Computed values

optB86b-vdW gives La<sub>4</sub>Te<sub>2</sub>Se<sub>2</sub>H<sub>3</sub>F [Cm] a calculated band gap of 1.49 eV.
r2SCAN gives TiTaCu [P4/nmm] (at 9 GPa) a calculated band gap of 0.00 eV.
MS-PBEl predicts that RbNbO3 [R3m] (on the lattice of KNbO3) has a calculated band gap of 2.97 eV.
DD-RSH-CAM predicts that ZnN<sub>6</sub> [C2] (+3% uniaxial strain along [100], other dimensions held) has a calculated band gap of 7.09 eV.
HSE06 predicts that BaCdGa<sub>2</sub>Al [I-4m2] has a calculated band gap of 0.00 eV.
Measurements on unstrained RuO2 (P42/mnm) find a band gap of 0 eV (a metal, no gap). HSE06 gives ruthenium(IV) oxide [P4<sub>2</sub>/mnm] (+3% biaxial strain in the (110) plane, other dimensions held) a calculated band gap of 0.00 eV.
HSE06 predicts that stannite Ag<sub>2</sub>CdSnSe<sub>4</sub> (+1.5% biaxial strain in the (110) plane) has a calculated band gap of 0.72 eV.
r2SCAN predicts that KAlS<sub>2</sub> [I-42d] (on the lattice of KAlSe2) has a calculated band gap of 3.67 eV.
HSE06 predicts that Fr<sub>2</sub>Na<sub>3</sub>I<sub>3</sub>Cl<sub>2</sub> [Cm] has a calculated band gap of 4.41 eV.
HSE06 gives Ti<sub>6</sub>CO<sub>2</sub> [P-31m] a calculated band gap of 0.00 eV.
HSE06 gives BeCN2 [I-4m2] (+4.5% biaxial strain in the (001) plane) a calculated band gap of 5.26 eV.
In experiments on unstrained In2Ge2O7 (C2/m), the band gap is 4.43 eV. LDA gives thortveitite-type In2Ge2O7 [C2/m] (+1.5% biaxial strain in the (001) plane) a calculated band gap of 1.86 eV.
HSE06 gives Ba3CaTa2O9 [P-3m1] (+4.5% shear strain between [1-100] and [11-20]) a calculated band gap of 4.77 eV.
As measured, unstrained GaS (layered hexagonal, P63/mmc) has a band gap of 2.52 eV (photoconductivity spectroscopy). DD-PBE0 predicts that beta-GaS [P63/mmc] (+2% uniaxial strain along [11-20]) has a calculated band gap of 2.42 eV.
M11-L gives HgYAuGa [F-43m] (on the lattice of MgYAuGa) a calculated band gap of 0.00 eV.
WC predicts that BaCdAg<sub>2</sub>Zn [F222] has a calculated band gap of 0.00 eV.
HSE06 predicts that AuNiP [P4/nmm] has a calculated band gap of 0.00 eV.
GW (G₀W₀@r²SCAN) gives CaMnCl6 [C2] a calculated band gap of 3.49 eV.
HISS gives SrCaBi<sub>4</sub>O<sub>8</sub> [Cm] (+2.4% biaxial strain in the (100) plane, other dimensions held) a calculated band gap of 4.25 eV.
WC gives TaRh<sub>3</sub>Zn<sub>2</sub> [P4/mmm] a calculated band gap of 0.00 eV.
rMGGAC gives Sr<sub>5</sub>Te<sub>4</sub>Se [C2/m] a calculated band gap of 2.39 eV.
HISS gives In<sub>4</sub>AlSb<sub>5</sub> [I-4m2] (+0.75% shear strain between [110] and [001]) a calculated band gap of 1.06 eV.
HSE12+SOC gives In<sub>2</sub>GaP<sub>2</sub>As [Cm] a calculated band gap of 1.40 eV.
evGW@r²SCAN predicts that Ba3Mg2Cu2Bi4 [P-3m1] has a calculated band gap of 0.35 eV.